Task: estimate the r2SCAN+rVV10 result for Ba1 P2 Sn2 (#105).
Answer: K0 43 GPa

Task: estimate the r2SCAN+D4 result for LiPH2Se2 (C2/m).
Answer: K0 13 GPa

Task: estimate the r2SCAN result for Al6 Cu4 La1 (#187).
Answer: K0 107 GPa

Task: estimate the r2SCAN result for Co12 Pt17 (#217).
Answer: K0 237 GPa

Task: estimate the r2SCAN result for Cd1 Cu2 S3 Se1 Sn1 (#8).
Answer: K0 69 GPa

Task: estimate the r2SCAN result for ZrTi4Be5 (P4/mmm).
Answer: K0 126 GPa

Task: estimate the r2SCAN result for Ge5 Ti6 (#72).
Answer: K0 139 GPa

Q: What does r2SCAN give for Cd1 Pd3 (#139)?
A: The K0 is 153 GPa.

Task: estimate the r2SCAN result for Fe3 Ni3 Pt2 (#47).
Answer: K0 209 GPa

Q: What does r2SCAN give for Pb2 Rh3 Sb1 (#63)?
A: The K0 is 132 GPa.

Task: estimate the r2SCAN result for Pd1 Si2 Y3 (#62).
Answer: K0 82 GPa

Q: What does r2SCAN give for Ni2 Pr3 Sn7 (#65)?
A: The K0 is 76 GPa.

Task: estimate the r2SCAN+rVV10 result for NaGdS2 (R-3m).
Answer: K0 50 GPa

Task: estimate the PBEsol result for Rh2InGa (P4/mmm).
Answer: K0 192 GPa

Q: What does r2SCAN give for Au4 Hf3 (#139)?
A: The K0 is 161 GPa.

In experiments on Ce1 Ni1 (Cmcm), the bulk modulus is 22 GPa (powder, 298 K, X-ray diffraction in a diamond anvil cell).
Q: What does r2SCAN give for Ce1 Ni1 (#63)?
A: The K0 is 55 GPa.